Ge3Si (space group R3m), ε_biax = -3% in the (10-10) plane / PET-OMAD-S (machine-learned potential) (remark: without LO-TO splitting) / maximum zone-center phonon frequency (no LO-TO splitting): 407 cm-1
HfTiSi4 (space group Amm2), -1.2% [100] uniaxial strain / PBEsol / average volume per atom: 15 Å³ per atom
TaNbCo6 (space group P-6m2), +2.4% [1-100] uniaxial strain / PBEsol / density of states within about 0.2 eV of the Fermi energy: 0.980 states/eV per atom / strain energy E_s: 6.821 meV atom⁻¹ / uniaxial stress (tension positive): 7.766 GPa
KNaFe4As4 (space group Cmmm), collinear AFM, moments changing sign from one (001) plane to the next / PBE / average volume per atom: 19 Å³ per atom
Bi (space group Fm-3m) / r²SCAN+rVV10 / density of states within about 0.2 eV of the Fermi energy: 0.699 states/eV per atom / Fermi velocity averaged over the Fermi surface: 13.06 10⁵ m/s
antiperovskite Sc3BIn (space group Pm-3m) / r2SCAN / average volume per atom: 21 Å³ per atom [observed: volume 18.96 Å³/atom (diffraction)]
LaRhGe3 (space group I4mm), ε_biax = +2% in the (001) plane, all other strains zero / PBE / density of states within about 0.2 eV of the Fermi energy: 0.369 states/eV per atom / strain energy E_s: 10.38 meV atom⁻¹ / mean in-plane stress σ_∥ (positive = tensile): 4.013 GPa
GaS (space group R-3m) / r2SCAN / computed minimum vertical band gap: 1.911 eV [observed: GaS (3-layer polytype, R-3m): band gap 2.55 eV (film, room-temperature photoluminescence)]
RbAu3NI (space group P3m1) / PET-OMAD-S (machine-learned potential) / G_H: 7.00 GPa / VRH Young's modulus: 18.83 GPa / stiffness matrix element C11: 48.29 GPa / stiffness matrix element C12: 39.24 GPa / stiffness matrix element C13: 12.07 GPa / stiffness matrix element C33: 14.01 GPa
MgZnO2 (space group P4/mmm), ε_biax = -3% in the (001) plane / rigid-ion Morse (force field) / average volume per atom: 9 Å³ per atom
Ni3In3Sn2 (space group Pm) / PBEsol / average volume per atom: 18 Å³ per atom
Ag (space group Im-3m) / LDA / density of states within about 0.2 eV of the Fermi energy: 0.267 states/eV per atom / Fermi velocity averaged over the Fermi surface: 14.14 10⁵ m/s / stiffness matrix element C11: 141.4 GPa / stiffness matrix element C12: 147.3 GPa / stiffness matrix element C44: 86.52 GPa
MnP-type NiSi (space group Pnma), 8 GPa / r2SCAN / a: 5.053 Å / lattice constant b: 3.313 Å / unit-cell parameter c: 5.455 Å / crystallographic density D_x: 6.312 g cm⁻³ / average nearest-neighbor distance ⟨d_NN⟩: 2.242 Å / shortest Si–neighbor distance in the first coordination shell: 2.242 Å [observed: NiSi (orthorhombic, Pnma) at ambient pressure: density 5.92 g/cm³ (theoretical density); NiSi (Pnma): a = 5.173, b = 3.338, c = 5.605 Å (diffraction, on the paper's own axes)]
LuBiAl2O6 (space group P4/mmm) / r2SCAN / crystallographic density D_x: 8.695 g cm⁻³ / average nearest-neighbor distance ⟨d_NN⟩: 2.004 Å / a: 5.247 Å / unit-cell parameter c: 3.704 Å / ⟨d_NN⟩ (Lu site, 12-fold coordination): 2.601 Å
BN (space group P-6m2), ε_biax = +3% in the (0001) plane, all other strains zero / rev-vdW-DF2 / strain energy E_s: 49.62 meV atom⁻¹ / mean in-plane stress σ_∥ (positive = tensile): 28.30 GPa
parkerite-type Pd3Bi2Se2, ε_biax = +2% in the (100) plane / rVV10 / density of states within about 0.4 eV of the Fermi energy: 0.357 states/eV per atom
InGaTe2 (space group I222) / rSCAN (remark: doubtful: it includes the strain energy of another functional's geometry) / formation energy per atom: -0.3 eV per atom
cubic ZnTe, +1.6% [001] uniaxial strain / RPBE / average volume per atom: 31 Å³ per atom [observed: unstrained ZnTe (F-43m): volume 28.22 Å³/atom (diffraction)]
PdTaNbS6, sheet, +1.5% uniaxial strain along a shortest lattice vector / PBE / in-plane lateral strain: -0.216 %
MoReSn2S8 (space group P3m1), +1.2% [11-20] uniaxial strain / PBE+D3(BJ) / average lateral strain: -0.344 %
Ge3Si5 (space group Cmm2), 2 GPa / CHGNet 0.3.0 (machine-learned potential) (remark: without LO-TO splitting) / maximum zone-center phonon frequency (no LO-TO splitting): 417 cm-1
ScLuO3 (space group R3) / PBEsol / effective mass of electrons: 4.34 m_0
Ga5P2As2Sb (space group Cm), +2% biaxial strain in the (001) plane / PBEsol / effective mass of electrons: 0.04 m_0
Pb4Mg4S7Se (space group Cm) / PBEsol / effective mass of electrons: 0.62 m_0